With PBE+D3(BJ), we obtain for P-Cu2WS4 a static dielectric constant of 6.8.
Calculations on wurtzite AlSb (0.5 GPa) with PBE yield a calculated Eg of 0.97 eV. When AlSb (zincblende, F-43m) at ambient pressure is measured, the band gap is 1.63 eV.
Calculations on Pb3Hg3S2Se4 (P4mm) with PBEsol (remark: doubtful: it includes the strain energy of another functional's geometry) yield a formation enthalpy of -0.27 eV/atom.
With HSE06, we obtain for a sheet of ScSbSe2Te a calculated minimum direct energy gap of 1.124 eV.
With PBE+U, we obtain for LaCo2F8 (I-42m) a magnetic moment per atom of 0.64 μB per atom.
Calculations on the aluminum gallium phosphide Al5GaP6 (P31m) with PBE yield an elastic constant C33 of 169.5 GPa, an elastic constant C44 of 38.10 GPa, a Poisson's ratio (Hill) of 0.262, an empirically estimated Vickers hardness of 6.973 GPa, a polycrystalline longitudinal elastic wave velocity vl of 7.441 km s⁻¹ and an aggregate shear-wave velocity VS of 4.225 km s⁻¹.
Calculations on the barium zirconium lead oxide Ba2ZrPbO6 (P4/mmm) with MACE-MPA-0 (machine-learned potential) yield a V/N of 15.9 A^3/atom.
With r2SCAN, we obtain for the lead iron vanadium oxide Pb2FeV2O8 (P2_1/m) a magnetic moment per atom of 0.00 μB per atom.
Calculations on ordered Sn0.25Si0.75O2 (R3m) with HSE06 yield a calculated minimum direct energy gap of 5.028 eV.
With MACE-MPA-0 (machine-learned potential), we obtain for intermetallic Ag2Cu3NiSn2 (R3m) (3 GPa) a V/N of 15.5 A^3/atom.
Calculations on the gallium arsenide GaAs (Fm-3m) (fixed InAs cell) with PBE yield a bulk modulus K of 24 GPa. As measured, unstrained GaAs (F-43m) has a bulk modulus of 74.8 GPa.
Calculations on TaNb2C3 (C2/m) (C2/m order) with r2SCAN (remark: doubtful: it includes the strain energy of another functional's geometry) yield a total energy with respect to the Immm-ordered phase of -0.217 meV atom⁻¹.
With PBE, we obtain for Mg14AlSb (P-6m2) (-1.2% biaxial strain in the (10-10) plane) a calculated Eg of 0.00 eV.
With r2SCAN, we obtain for ordered Sc0.75Ga0.25N (C2/m) a mass per unit volume of 4.938 g cm⁻³, a mean nearest-neighbour distance of 2.168 Å, a cell parameter a of 9.963 Å, a b-axis lattice constant of 4.458 Å, a c lattice constant of 8.798 Å and an angle β between the conventional lattice vectors a and c of 116.2 deg.
With PBE, we obtain for C54 TiSi2 (ε_[100] = +1.2%, uniaxial) a density of electronic states g(E) within roughly 0.2 eV on either side of the Fermi level of 0.354 states/eV per atom.
With r2SCAN, we obtain for half-Heusler MgCuBi a density of electronic states g(E) within roughly 0.2 eV on either side of the Fermi level of 0.158 states/eV per atom and a mean magnitude of the group velocity on the Fermi surface of 7.842 10⁵ m/s.
Calculations on In4SbAs3 (P-43m) (+3% biaxial strain in the (001) plane) with PBEsol yield a strain energy of 9.663 meV atom⁻¹ and an average of the two in-plane principal stresses (tension taken as positive) of 1.870 GPa.
With PBEsol, we obtain for ordered NbAs0.375P0.625 (Cm) (+2% (001) biaxial strain) a V/N of 16.5 A^3/atom.
With PBE+D3(BJ), we obtain for CuAsBr4 (C2/m) (1 GPa) a V/N of 24.8 A^3/atom.
With GFN1-xTB (tight binding), we obtain for LiCuZr4S8 (F-43m) a density of electronic states g(E) within roughly 0.4 eV on either side of the Fermi level of 0.826 states/eV per atom, a Hill-averaged shear modulus GH of 21.37 GPa, a Hill Young's modulus EH of 58.23 GPa, an elastic constant C11 of 92.95 GPa, an elastic constant C12 of 59.42 GPa and an elastic constant C44 of 25.13 GPa.
With MACE-MPA-0 (machine-learned potential), we obtain for MgHfO3 (R-3) a Hill-averaged shear modulus GH of 73.59 GPa, a Hill Young's modulus EH of 188.5 GPa, an elastic constant C11 of 276.0 GPa, an elastic constant C12 of 114.4 GPa, an elastic constant C13 of 76.84 GPa and an elastic constant C33 of 218.5 GPa.
Calculations on the tungsten titanium ruthenium oxide W2TiRuO8 (P2/m) with PBE yield a minimum first-shell coordination distance d_min of Ru of 2.029 Å and a longest Ru bond length in the first coordination shell of 2.056 Å.
With PBE+D3(BJ), we obtain for GeSiBi2Cl2 (Pmm2) a formation enthalpy of 0.02 eV/atom.
Calculations on ordered WS1.5Te0.5 (Pmc2_1) (ε_[100] = -2.4%, uniaxial) with r2SCAN+rVV10 (remark: doubtful) yield an average electron effective mass of 0.47 m_e.